## δ′-NbN
optPBE-vdW results
volume: 10.8 Å³/atom
experimental value: volume 10.55 Å³/atom (diffraction)

## ferroelectric perovskite TiCdO3 (Pna2_1, No. 33)
LDA results
remark: doubtful: it includes the strain energy of another functional's geometry
energy of formation: -2.54 eV/atom
experimental value: TiCdO3 (phase not stated): formation enthalpy -1231 kJ/mol (298 K)

## Cr3Ge (Pm-3n, No. 223), -1% uniaxial strain along [111]
r²SCAN results
density of states within about 0.2 eV of the Fermi level: 0.713 states/eV per atom
energy relative to the unstrained cell: 1.308 meV/atom
uniaxial stress, positive in tension: -3.515 GPa

## TiBaO3 (Pm-3m, No. 221), at 12 GPa
WC results
calculated band gap: 1.89 eV
experimental value: TiBaO3 (Pm-3m) at ambient pressure: band gap 3.41 eV (thermal gap from high-temperature equilibrium conductivity (above 600 C), conductivity minimum vs PO2)

## Al2Cr3NbC2 (P3m1, No. 156)
GGA-PBEsol results
remark: without LO-TO splitting
top optical phonon: 691 cm-1

## In5FeY3 (P-62m, No. 189)
LDA results
remark: not the ground state
density of states within about 0.2 eV of the Fermi level: 0.908 states/eV per atom
spin polarisation near the Fermi level: -61.19 %
largest spin moment on one atom: 1.489 μB

## PtAg2F6 (P-3m1, No. 164), on the lattice of K2PtF6
rev-vdW-DF2 results
mean electron mass: 0.51 m_e

## BiCoRh2 (I4/mmm, No. 139)
WC results
energy of formation: 0.11 eV/atom

## Ca2NiPdO6 (R-3), R-3 order with 0% unlike pairs
GGA-PBEsol results
energy relative to the R3 order: 5.580 meV/atom

## LaPdAl (Pnma), on the lattice of GdPdAl
GGA-PBEsol results
mean distance to the nearest neighbour: 2.607 Å
mean distance from the La site to its 11 nearest neighbours: 3.144 Å

## Nb2Ta3CN4 (P3m1, No. 156)
SG4 results
volume: 10.7 Å³/atom

## Zn2Au2LaMg (C2/m, No. 12)
HISS results
volume: 20.7 Å³/atom